Relaxed structures from a DFT study of O on Te's site in MoTe2 (P63/mmc)

They can include metastable forms and reference structures, such as a clean host or a free molecule. Learned potentials proposed many of the starting structures, and made any amorphous part.

A periodic cell (Mo18OTe35, charge +2), relaxed in HSE06 with forces of up to 0.46 eV/Å left:
54
Lattice="10.6266 0 0 5.3133 9.2029 0 0 0 14.1809" pbc="T T T"
Te 5.291 1.035 1.746
Te 8.799 1.033 1.725
Te 3.522 4.124 1.744
Te 10.589 4.14 1.721
Te 5.269 7.168 1.74
Te 8.841 7.172 1.746
Te 7.062 4.115 1.841
Te 12.359 7.177 1.844
Te 1.729 1.047 1.856
Mo 7.049 1.99 3.541
Mo 3.604 2.124 3.535
Mo 10.46 2.144 3.505
Mo 12.36 5.048 3.543
Mo 5.224 5.164 3.547
Mo 8.893 5.168 3.543
Mo 7.043 8.068 3.536
Mo 14.191 8.229 3.541
Mo 10.527 8.234 3.553
Te 1.689 1.065 5.053
Te 8.822 1.047 5.34
Te 3.52 4.112 5.35
Te 7.064 4.109 5.264
Te 12.366 7.171 5.263
Te 5.284 1.045 5.351
Te 10.588 4.106 5.353
Te 5.275 7.169 5.353
Te 8.829 7.168 5.359
O 1.488 1.173 6.889
Te 3.502 2.05 8.895
Te 7.085 2.046 8.894
Te 8.853 5.097 8.879
Te 12.355 5.082 8.883
Te 7.068 8.212 8.878
Te 14.149 8.22 8.89
Te 5.296 5.13 9.106
Te 10.592 8.173 9.074
Mo 5.294 1.185 10.718
Mo 3.355 4.008 10.736
Mo 7.247 4.004 10.731
Mo 8.676 7.072 10.727
Mo 12.513 7.08 10.708
Mo 5.303 7.395 10.731
Mo 1.958 0.912 10.769
Mo 8.679 0.951 10.758
Mo 10.598 4.359 10.792
Te 10.624 2.065 12.188
Te 5.3 5.137 12.338
Te 10.596 8.172 12.34
Te 3.544 2.048 12.582
Te 7.053 2.036 12.565
Te 8.807 5.144 12.603
Te 12.396 5.149 12.593
Te 7.081 8.181 12.591
Te 14.115 8.194 12.559
